Simulation summary

crystal; symmetry; case; method; volume [Å^3/atom]; measured
Rh₂CuIn₃; Cmmm, no. 65; -; r²SCAN+rVV10; 16; -
Ta₂NiAl₃; P6₃/mmc, no. 194; under 20 GPa; PBEsol; 13; -
Mg3Sn3Zn2O8; P4mm; -; HSE06; 13; -
Ta2C; R-3m; -; PET-OMAD-S (machine-learned potential); 14; Ta2C (P-3m1): volume = 13.77 Å³/atom (293 K, diffraction)
SrCuIrGe2; I-4m2; -; WC; 19; -
Mo₂TaVC₄; R3̄m, no. 166; -; PBEsol; 10; -
LiSrZnF6; P312; -; HSE06; 14; -
C₂HgN₂; I4̄2d, no. 122; under 2 GPa; LDA; 17; C2HgN2 (I-42d) at ambient pressure: volume = 20.90 Å³/atom (diffraction)
RaMgPH; P3m1, no. 156; -; PET-MAD-S 1.6 (machine-learned potential); 24; -
HfTiAg₂; P4mm, no. 99; -; MACE-MPA-0 (machine-learned potential); 18; -
Ti₂NbNi; P4/mmm, no. 123; -; vdW-DF-cx; 15; -
MgZn2O3; I4/mmm; at 4.5 GPa; PET-MAD-S 1.6 (machine-learned potential); 9; -
Ba₃Ca₃Bi₂SbH₃; R32, no. 155; -; AM05; 28; -
Ga₃AlPAs₃; R3m, no. 160; under 2 GPa; MACE-MPA-0 (machine-learned potential); 22; -
ScNb₂Ru₃; P4/mmm, no. 123; -; OFR2; 16; -
Ti₃Ag; Pm3̄n, no. 223; ε_biax = -2% in the (001) plane; OFR2; 16; unstrained Ti3Ag (P4/mmm): volume = 17.31 Å³/atom (diffraction)
Zr₂Ir; I4/mmm, no. 139; -; PBEsol; 19; -
Sc₂SeS; P6₃/mmc, no. 194; -; LDA; 18; -
NaScS2; P-3m1; -; LDA; 19; -
AuScO2; R-3m; -; HSE06; 14; -
Ga₂Al₃P₄As; Imm2, no. 44; under 8 GPa; r2SCAN; 19; -
AgIn₄AlSe₈; P4̄2m, no. 111; -; optB86b-vdW; 28; -
L21 TiCu₂Al; -; -1.5% [110] uniaxial strain; r2SCAN; 13; unstrained TiCu2Al (Fm-3m): volume = 13.66 Å³/atom (diffraction)
KTlI2; R3m; -; LDA; 40; -
Zn3SSeTe; Cm; -; r2SCAN; 23; -
LaIr2; Fd-3m; -; PBEsol; 19; volume = 18.92 Å³/atom (diffraction)
Hf₃MoRu₂; P4/mmm, no. 123; -; TM; 17; -
ScTiB₄; Immm, no. 71; -; PBEsol; 9; -
2H-SiGe; -; -; PBE0-1/3+SOC; 21; -
TiSnPtS₆; R3, no. 146; under 4 GPa; SCAN+rVV10; 19; -
In₂Al₅P₃As₄; R3m, no. 160; -3% [0001] uniaxial strain; r2SCAN; 23; -
Mg₂SeTe; R3̄m, no. 166; under 1 GPa; PBEsol; 23; -